K2Co(SeO4)2·2H2O (P-1): theory against experiment

Volume
- experiment: 12.52 Å³/atom (diffraction)
- calculated, r2SCAN+U: 12.51 Å³/atom
- calculated, PET-OMat-S (machine-learned potential): 13.42 Å³/atom
- calculated, PBEsol: 12.51 Å³/atom